crystal; symmetry; case; functional; remark; result; measured
3C-SiC; F-43m; -; Vashishta (force field); without LO-TO splitting; top zone-centre optical mode 892 cm^-1; highest zone-centre phonon = 797.5 cm⁻¹ (3C (zinc blende), 292 K, FTIR reflectance)
ordered Ba0.25Ca0.75; No. 225; in the BaSr3 lattice; GGA-PBEsol; doubtful; "N(E) within ~0.2 eV of E_F 1.734 states/eV per atom; average electron speed at the Fermi level 2.517 10⁵ m/s"; -
CaCdCo2Al8; No. 65; -; MACE-MPA-0 (machine-learned potential); -; ΔH_f -0.3 eV per atom; -
ZrGeO4; No. 119; pressure: 6 GPa; rigid-ion Morse (force field); doubtful: it relaxed to a cell whose proportions differ from the given one's by over 8%; cell volume per atom 12 Å3/atom; ZrGeO4 (I41/a) at ambient pressure: volume = 10.41 Å³/atom (diffraction)
GaBP2; No. 156; -; GGA-PBEsol; doubtful: the gap is so narrow that the bands may be inverted; effective mass of electrons 0.32 m_e; -
Sr2HfRuO6; No. 87; (100) plane strained biaxially by +2%, remaining dimensions unchanged; GGA-PBE; -; "mean nearest-neighbour (NN) spacing 2.166 Å; minimum distance from Sr to its nearest neighbors 2.696 Å; distance from Sr to its farthest first-shell neighbor 3.122 Å"; -
MgPb5Se3Te3; No. 156; -; r2SCAN+SOC; -; cell volume per atom 40 Å3/atom; -
MgZn3O4; I-42m; +3% biaxial strain in the (100) plane; GGA-PBE; -; cell volume per atom 12 Å3/atom; -